* MnKO2 in P2/c, #13: PBEsol formation energy per atom -1.67 eV per atom
* Li2ZrHf in P4mm, #99: r2SCAN density 5.450 g/cc, avg. NN distance r_NN 2.987 Å, a 3.131 Å, cell parameter along the c axis 8.812 Å, mean Li-site bond distance (CN = 14) 3.295 Å
* InGaAs2 in Cm, +0.75% biaxial strain in the (001) plane: HISS computed minimum direct energy gap 1.050 eV, energy difference ΔE with respect to the unstrained lattice 1.138 meV per atom, average in-plane stress (σ_xx + σ_yy)/2 (tensile > 0) 0.959 GPa; vs experiment: unstrained Ga0.5In0.5As (alloy, F-43m): band gap 0.75 eV
* Ag2GeS2Te in Cmc21: LDA computed energy band gap 0.33 eV
* InGa2NPAs in P1: r2SCAN computed energy band gap 0.00 eV
* AgCuV3 in Cmcm, #63: r2SCAN formation energy per atom 0.14 eV per atom
* cubic perovskite strontium metasilicate, -1.5% uniaxial strain along [110]: PBEsol cell volume per atom 9.7 Å3/atom; vs experiment: unstrained SrSiO3 (C2/c): volume 14.87 Å³/atom (293 K, diffraction)
* CdZn4Se4Te in Imm2: mBEEF computed minimum direct energy gap 1.289 eV
* AlMg2NaS4 in I-42m, #121, -2.4% biaxial strain in the (100) plane: PET-OMat-S (machine-learned potential) cell volume per atom 22.7 Å3/atom
* Al2InN3 in P3m1, #156: DD-PBE0 computed minimum direct energy gap 2.440 eV
* InScCdO4 in Imma, #74: v2-sregTM CBM effective mass 0.28 mₑ
* RhPdZnGe in P4mm: LDA DOS near E_F (about ±0.2 eV) 0.492 states/eV per atom, Fermi-surface average of v_F 3.951 10⁵ m/s
* HgYAuGa in F-43m: HSE06 computed energy band gap 0.00 eV
* CaSn2Te3 in P-3m1: MS0 cell volume per atom 32.5 Å3/atom
* zinc-blende ZnS in F-43m, #216: r2SCAN (remark: doubtful: two programs disagree under PBEsol) average κ_L at 300 K 34.80 W m⁻¹ K⁻¹, average lattice thermal conductivity of the isotopically pure crystal at 300 K 39.58 W m⁻¹ K⁻¹; vs experiment: thermal conductivity 27 W/(m K) (m-ZnS grade)
* AlGa2InP4 in P-42m, #111: PET-MAD-S 1.6 (machine-learned potential) formation energy per atom -0.52 eV per atom
* SnTi3 in Cmcm, #63: PBEsol+DMFT largest screened d-shell local moment in the paramagnetic phase 0.251 μ_B, largest equal-time local magnetic moment of any d shell 1.694 μ_B, quasiparticle mass renormalization 1.299
* Cr3Rb3Se2S4 in P1, #1: LDA maximum spin magnetic moment on a single atom 2.783 μ_B
* RuMo2 in P-3m1, #164: HSE06 formation energy per atom 0.20 eV per atom
* Zn3Ni2Rh in P4/mmm, #123: r2SCAN+rVV10 cell volume per atom 12.0 Å3/atom
* Ni3CoLa4Ca2 in Cm, #8, +2% biaxial strain in the (001) plane, other dimensions held: r2SCAN (remark: without LO-TO splitting) maximum zone-center phonon frequency (no LO-TO splitting) 159 cm^-1
* WAlO4 in Cmmm, +1% biaxial strain in the (001) plane: PET-OMAD-S (machine-learned potential) cell volume per atom 10.1 Å3/atom; vs experiment: unstrained WAlO4 (C2/m): volume 9.78 Å³/atom (diffraction)
* Pb3Y6O2 in I4/mmm, #139: LDA (remark: without LO-TO splitting) maximum zone-center phonon frequency (no LO-TO splitting) 378 cm^-1
* Ni3Cu in R-3m: PBEsol (remark: doubtful: it relaxed to a cell whose proportions differ from the given one's by over 8%) magnetization M 0.40 μB/atom
* Ga3B3As4Sb2 in P3m1, #156: PBEsol incompressibility 82 GPa
* Al2SeS in P2/m, #10: HSE06 formation energy per atom -0.85 eV per atom
* beta-molybdenum monoboride in Cmcm, #63: HSE06 cell volume per atom 10.1 Å3/atom; vs experiment: MoB (I41/amd): volume 10.23 Å³/atom (diffraction)
* Ru3Mo2 in I4/mmm, #139: PBEsol cell volume per atom 14.5 Å3/atom
* aluminium monoselenide in P63/mmc, #194: MS2 computed energy band gap 0.00 eV
* antiperovskite AuCa3N: optB86b-vdW DOS near E_F (about ±0.2 eV) 0.516 states/eV per atom
* YInBr6 in C2: r2SCAN+rVV10 formation energy per atom -1.80 eV per atom
* AlGaO2 in Imm2: r2SCAN ε_s 10.0